Calculated properties

YPtSb (F-43m), Pb substituting for Sb, 1 in 8
functional: r²SCAN
remark: doubtful: it includes the strain energy of another functional's geometry
substitution energy: 1.1 eV

MoW2Sn6 (C222)
functional: LDA
ρ: 11.58 g/cm^3
average nearest-neighbour interatomic distance: 2.861 Å
a-axis length: 5.139 Å
b-axis lattice constant: 8.904 Å
unit-cell edge length c: 7.369 Å
average distance d_avg from Mo to the 10 nearest atoms: 2.925 Å

InGaAl2O6 (Cm)
functional: HSEsol
calculated VBM–CBM gap: 4.4 eV

R8 silicon, biaxially strained by -1% in the (0001) plane
functional: PBEsol
a-axis length: 9.275 Å
unit-cell edge length c: 5.641 Å

CoNiPd2Ge2Si2 (Pm)
functional: RPBE
calculated VBM–CBM gap: 0.0 eV

NbWSn2S8 (Cm), sheet, 2 layers
functional: PBE+D3(BJ)
remark: doubtful
electron work function: 5.7 eV

Fe5Ti3 (Im-3m), Co atom occupying a Ti lattice site, dopant: Co, 8.33%
functional: PBEsol
a-axis length: 5.757 Å
mean distance between the dopant and its 8 nearest neighbours: 2.467 Å
relative variation of the volume per atom: -0.266 %

Ni2CoSi6 (Immm)
functional: PBE
remark: doubtful: it includes the strain energy of another functional's geometry
enthalpy of formation: -0.4 eV/atom

NbTiGe4 (F222)
functional: WC
volume per atom: 16 Å³ per atom

SnGe (F-43m)
functional: PET-OMAD-S (machine-learned potential)
volume per atom: 29 Å³ per atom

germanium phosphide, As atom occupying a Ge lattice site (site 3 of 3) in a sheet, 1 out of 18
functional: PBE+D3
net spin magnetization integrated over the cell: 1 μ_B
largest on-site spin moment: 0.202 μ_B

ZnCd2MgTe4 (010) (Cm), 6.9 Å thick
functional: PBE
conduction band minimum below the vacuum level: 3.7 eV

zinc blende beryllium telluride
functional: PBE+D3(BJ)
average high-frequency dielectric constant: 7.540
long-wavelength index of refraction (isotropic average): 2.746
ne − no: 0.000
measured: electronic permittivity 7 (zinc blende, 298 K, infrared reflection), refractive index 2.65 (at 589 nm)

ZnMg3S4 (Pm-3m), In atom occupying a Mg lattice site, dopant: In, 8.33%
functional: PBEsol+U
calculated occupied-unoccupied gap: 0.000 eV

calcium oxide (110), 6.8 Å thick
functional: PBE0@PBE
calculated Eg^dir: 4.378 eV
measured: bulk CaO (NaCl type, Fm-3m): smallest direct gap 6.88 eV (single crystal, 2 K, direct gap at X point)

Mo2Re (Fmmm), (100) surface, 6.2 Å film
functional: r²SCAN
electron work function: 4.0 eV

Sb4S3Se3 (Pm), sheet, 1 layer
functional: PBE+D3(BJ)
average nearest-neighbour interatomic distance: 2.595 Å
thickness d from the bottommost to the topmost atom: 6.582 Å
a-axis length: 3.904 Å
b-axis lattice constant: 9.264 Å

MgCdSSe (P3m1), (11-20) surface, 4.2 Å film
functional: PBE+D3(BJ)
ionization energy: 6.3 eV

Pb2SSe (R-3m), (11-20) surface, 4.3 Å film
functional: rev-vdW-DF2
calculated Eg^dir: 1.749 eV
measured: bulk PbS0.5Se0.5 (alloy, Fm-3m): band gap 0.33 eV (300 K)

Al3NiPt (11-20) (P3m1), 4.1 Å thick
functional: SevenNet-l3i5 (machine-learned potential)
E_surf: 1.4 J/m^2

GaAlN2 (Pmn21), (100) surface, 6.3 Å film
functional: PBE
conduction band minimum below the vacuum level: 3.6 eV

wurtzite boron phosphide (11-20), 14.4 Å thick
functional: LAK
remark: doubtful: it includes the strain energy of another functional's geometry
E_surf: 1.7 J/m^2

HZO (010) (Cmmm), 6.9 Å thick
functional: PBE
calculated VBM–CBM gap: 3.7 eV

TaTiSi4 (Amm2)
functional: r²SCAN
DOS near EF (about ±0.4 eV): 0.369 states/eV per atom

TiZrBa2O6 (Amm2), Sr atom occupying a Ba lattice site, 1 out of 8
functional: PBEsol
calculated largest energy gap near the Fermi level: 2.782 eV
calculated occupied-unoccupied gap: 2.782 eV
measured: undoped TiZrBa2O6 (alloy, Pm-3m): band gap 3.3 eV (diffuse reflectance)

cubic perovskite strontium titanate, neutral H at an interstitial site, 40-atom cell, chemical potentials of the pure elements
functional: revPBE
remark: doubtful: it includes the strain energy of another functional's geometry
formation energy E_f: 3.6 eV

tungsten digermanide (001) (I4/mmm), 8.2 Å thick
functional: PW91
DOS near EF (about ±0.2 eV): 0.630 states/eV per atom

MoSeTe (Pmn2_1)
functional: HSEsol
calculated Eg^dir: 0.180 eV

AgCsF3 (100) (I4/mcm), 6.3 Å thick
functional: PET-MAD-S 1.6 (machine-learned potential)
remark: doubtful
E_surf: 0.4 J/m^2

HfSiC2 (R3m)
functional: r²SCAN
a-axis length: 3.299 Å
unit-cell edge length c: 16.68 Å
ρ: 7.309 g/cm^3
average nearest-neighbour interatomic distance: 1.965 Å
minimum nearest-neighbour distance: 1.886 Å

VMg2Br6 (P-31m)
functional: r²SCAN
enthalpy of formation: -1.6 eV/atom

bismuth phosphide (11-20) (R3m), 10.2 Å thick
functional: SCAN
remark: doubtful
calculated Eg^dir: 0.387 eV